A (010) film of In5P4Sb (about 11 Å thick ({110} on the underlying cubic axes), with As for the outermost P) was studied in PBEsol, where its IP equals 4.54 eV.
Substitutional carbon on the nitrogen site (CN) (site 1 of 3) in InGa3Al2N6 [C2, No. 5] (substitution level 1/18) was studied in PBEsol, where its total magnetization of the cell equals 1 Bohr magnetons and its largest local spin magnetic moment μ_spin equals 0.318 Bohr magnetons.
The (110) surface of NbW3 [Fm-3m, No. 225] (9.0-Å-thick slab) was studied in WC, where its workfunction equals 4.41 eV.
K2TlInAu4I8 [P222, No. 16] was studied in r²SCAN (remark: doubtful: the cell and its end members may not have kept one structure), where its excess enthalpy over a mechanical mixture of I222 KTlAu2I4 and I222 KInAu2I4 equals 0.079 meV per atom.
Within r²SCAN, substitutional hydrogen on the oxygen site (HO) (next to 2 As and 1 Ru) in RuAsO4 [I4_1md, No. 109] (substitution level 1/16) is found to have a ΔE_sub of 2.81 eV.
Within HSE06, the (100) surface of LaIrAl3 [I4mm, No. 107] (8.6-Å-thick slab) is found to have a workfunction of 3.83 eV.
Ag substituting for Sr in orthorhombic SrSnO3 [Pnma] (1 in 8) was studied in WC, where its total magnetization of the cell equals 1 Bohr magnetons and its largest local spin magnetic moment μ_spin equals 0.339 Bohr magnetons.
The (101) surface of BaFeP [P4/nmm, No. 129] (10.6-Å-thick slab) was studied in PBEsol, where its workfunction equals 3.06 eV.
Neutral nitrogen in an interstitial position (N(i)) in VIr7 [Fm-3m, No. 225] (32 atoms/cell) was studied in optB86b-vdW, where its density of states within about 0.4 eV of the Fermi energy equals 0.780 states/eV per atom.
The (100) surface of Hf2TiCrN4 [I-4m2] (10.9 Å film) was studied in PBEsol, where its net magnetization equals 0.31 Bohr magnetons per atom.
Within HSE06, the (11-20) surface of KBiSSe [R3m, No. 160] (10.4-Å-thick slab) is found to have a calculated band-gap energy of 2.01 eV.
Within HSE06, substitutional gold on the palladium site (AuPd) (site 2 of 2) in CaPd6In6 [Immm, No. 71] (x_Au = 8.33%) is found to have a density of states within about 0.4 eV of the Fermi energy of 0.386 states/eV per atom.
Within LDA, the (010) surface of U2CrN3 [Immm] (5.5 Å film) is found to have a net magnetization of 0.69 Bohr magnetons per atom.
Substitutional zirconium on the strontium site (ZrSr) in SrCuAl2 [R-3m, No. 166] (substitution level 1/8) was studied in r²SCAN, where its density of states within about 0.4 eV of the Fermi energy equals 0.498 states/eV per atom.
The (100) surface of InAu3Sn [Pmmn, No. 59] (5.5-Å-thick slab) was studied in BLYP (remark: doubtful), where its workfunction equals 4.05 eV.
The (001) surface of GdP5 [P2_1/m, No. 11] (5.2-Å-thick slab) was studied in r²SCAN (remark: doubtful: the cells may differ in a second way, such as a distortion that only some of them made, so their differences needn't come from the stated change), where its surface energy equals 0.97 J/m2.
Within PBEsol, Al2Si2O7 [P21/c] is found to have a Debye temperature derived from elastic moduli of 753.9 K.
The (11-20) surface of Sc2ZrN2 [R-3m, No. 166] (9.6-Å-thick slab) was studied in HSEsol (remark: doubtful: it includes the strain energy of another functional's geometry), where its surface energy equals 2.28 J/m2.
A neutral arsenic vacancy (VAs) (site 2 of 6) in ordered In0.125Al0.875As [Pmm2, No. 25] (32 atoms/cell) was studied in PBEsol (remark: doubtful), where its calculated widest DOS gap near the Fermi level EF equals 0.324 eV.
Within PET-MAD-S 1.6 (machine-learned potential), substitutional antimony on the tellurium site (SbTe) (site 4 of 5) in HfSeTe [Cm, No. 8] (substitution level 1/10) (remark: doubtful: it includes the strain energy of another functional's geometry) is found to have a ΔE_sub of 1.68 eV.
A (10-10) film of Ca3IrAl3Si2 (about 12 Å thick (on the ordered crystal's own axes), with Sr for the outermost Ca) was studied in r²SCAN, where its workfunction equals 2.43 eV.
Within HSE06+D3(BJ), substitutional mercury on the gallium site (HgGa) (site 2 of 3) in In3Ga3SeTe5 [Cm, No. 8] (substitution level 1/9) is found to have a ΔE_sub of 1.13 eV.
Within PBEsol, the (010) surface of Ta2W2C3Si [C2/m, No. 12] (6.1-Å-thick slab) is found to have a density of states within about 0.2 eV of the Fermi energy of 0.501 states/eV per atom.
The (110) surface of Zr2NbRh [P4/mmm] (7.0 Å film) was studied in HSE06, where its workfunction equals 4.20 eV.
Within AM05, a neutral Ga-on-Ni antisite (site 2 of 3) in La2Ni4GaSi3 [P-4m2] (30-atom cell, from the pure elements) (remark: doubtful: it includes the strain energy of another functional's geometry) is found to have an E_form of 0.07 eV.
Cs4Pb2Cl4IBr3 [Amm2] was studied in r²SCAN, where its hole effective mass (harmonic mean over directions) equals 0.444 m0 and its excess enthalpy over a mechanical mixture of I4/mmm Cs2PbCl2Br2 and I4/mmm Cs2PbCl2I2 equals 2.033 meV per atom.
Within LDA, CaPbBi2As2O12 [C2, No. 5] (remark: doubtful: it includes the strain energy of another functional's geometry) is found to have an excess enthalpy over a mechanical mixture of P312 CaBiAsO6 and P312 PbBiAsO6 of 6.152 meV per atom.
A (010)-oriented film of Fe2CoPt3 (film thickness ca. 11 Å, Miller indices {110} in the underlying tetragonal lattice, Ru substitution at the outermost Fe positions) was studied in r²SCAN, where its workfunction equals 5.00 eV.
Within PBEsol, a neutral Te-on-Ge antisite (site 4 of 4) in SnGe4Se3Te2 [Cm] (30-atom cell, from the pure elements) is found to have an E_form of 1.22 eV.
Within mBJ, β-TeO3 is found to have a calculated widest DOS gap near the Fermi level EF of 2.674 eV and a calculated gap between the highest occupied and lowest unoccupied levels of 2.674 eV. In experiments on it, the band gap is 3.25 eV (VF3-type rhombohedral (phase I, beta-TeO3), powder).
Within PBEsol, Mo4Ni3 [P6/mmm, No. 191] is found to have a bulk modulus of 271 GPa.
Neutral tellurium on the zinc site (TeZn) (site 7 of 7) in Zn7S2Te5 [R3m, No. 160] (42 atoms/cell) was studied in HSE06, where its mean radial shift ⟨Δr⟩ of the defect's first neighbours (negative if inward) equals 0.319 angstrom and its maximum change in position of a host atom equals 0.431 angstrom.